Formula  Space group  System  Method  Remark  Result  experimental value
SnCu3  I4/mmm  -  r²SCAN+SOC  -  mean density of states in a window of roughly ±0.2 eV centred on E_F 0.227 states/eV per atom; avg. Fermi velocity v_F 9.956 10⁵ m/s  -
GeS  Amm2  -  r²SCAN+rVV10  -  density 4.094 g/cm3; average distance from each atom to its closest neighbor 2.396 Å; a 3.581 Å; b lattice parameter 8.815 Å; c lattice constant 8.072 Å; mean distance between the Ge site and its first-shell neighbors 2.479 Å  GeS (amorphous): density = 3.31 g/cm³ (red-brown form, specific gravity)
ordered Si0.5Ge0.5O2  P21/c  on the lattice of TiGeO4  HSEsol  -  calculated E_g^dir 2.950 eV  -
InGeS3  P-31m  -  PET-OMAD-S+D3(BJ) (machine-learned potential)  -  volume per atom 21 Å³/atom  -
GaInCdGeN4  I-4  -3% uniaxial strain along [100], other dimensions held  HSE06 hybrid DFT  -  electron band mass 0.16 mₑ  -
GeF4  C2/c  -  G0W0+BSE  -  lowest direct exciton binding energy 3.512 eV; lowest bright exciton energy 7.836 eV; refractive index n at 589 nm with electron-hole interaction 1.386  -
Al3N2As  R32  -  r²SCAN+rVV10  -  volume per atom 20 Å³/atom  -
Ti2ZrGeO8  Cm  at 2.5 GPa  PET-OMat-S (machine-learned potential)  -  volume per atom 12 Å³/atom  -
PbZnCu2Se3Te  Cm  -  HSE06 hybrid DFT  -  calculated VBM–CBM gap 0.0 eV  -
C2H4Bi4  Cc  -  HSE06+D3(BJ)  -  calculated E_g^dir 1.014 eV; directionally averaged hole effective mass (harmonic mean) 0.957 mₑ  -
L12 TiPd3  Pm-3m  -3.6% uniaxial strain along [111]  rMS-RPBEl  -  volume per atom 14 Å³/atom  unstrained TiPd3 (Pm-3m): volume = 13.94 Å³/atom (diffraction)
GeH3Cl  Cmc21  on the lattice of SiH3Cl  r²SCAN+D3(BJ)  doubtful  directionally averaged hole effective mass (harmonic mean) 1.416 mₑ  -
AgLiWO4  I-4  -  HSE06 hybrid DFT  -  electron band mass 0.70 mₑ  -
CdMnSc2C  P4/mmm  -  r2SCAN meta-GGA  not the ground state; doubtful  elastic stiffness coefficient c33 360.4 GPa; elastic stiffness coefficient c44 73.89 GPa; Voigt-Reuss-Hill Poisson ratio ν_VRH 0.235; v_L (polycrystal) 6.520 km/s; aggregate shear-wave velocity V_S 3.837 km/s; θ_D^el 503.7 K  -
PtTi  P4/nmm  -  PET-OMat-S (machine-learned potential)  -  volume per atom 16 Å³/atom  PtTi (Pm-3m): volume = 16.26 Å³/atom (diffraction)
Nb5Ge3  I4/mcm  +0.5% biaxial strain in the (100) plane  HSE06 hybrid DFT  -  mean density of states in a window of roughly ±0.4 eV centred on E_F 0.349 states/eV per atom; energy difference ΔE with respect to the unstrained lattice 1.069 meV atom⁻¹; avg. in-plane stress (+ = tension) 2.049 GPa  -
ordered Mg0.5Cd0.25Zn0.25O  P3m1  -  optPBE-vdW  -  calculated E_g^dir 0.852 eV  -
SnCs2BrCl3I2  Amm2  -  PBE0-1/3  -  calculated VBM–CBM gap 3.4 eV  -
AuAgGa2  Cmcm  -  DFT (PBEsol)  -  mean density of states in a window of roughly ±0.2 eV centred on E_F 0.294 states/eV per atom  -
GaIn2NaI4  P2/m  -  PET-OMat-S (machine-learned potential)  -  volume per atom 40 Å³/atom  -
GaFeO4  I41md  -  DFT (PBEsol)  -  volume per atom 9 Å³/atom  -
AgPAsN  C2  C2 order with 36% unlike pairs  DFT (PBEsol)  doubtful: the cells may differ in a second way, such as a distortion that only some of them made, so their differences needn't come from the stated change  mean density of states in a window of roughly ±0.4 eV centred on E_F 0.259 states/eV per atom; total-energy difference E − E(ordered I212121) 35.54 meV atom⁻¹  -
BaIn2O4  R-3m  -  HSE06+D3  doubtful: two programs disagree under rev-vdW-DF2  calculated VBM–CBM gap 2.4 eV  BaIn2O4 (monoclinic, P21/c): band gap = 2.8 eV (powder, diffuse reflectance)
P2Se  P-3m1  -  HSE06 hybrid DFT  -  mean density of states in a window of roughly ±0.2 eV centred on E_F 0.043 states/eV per atom  -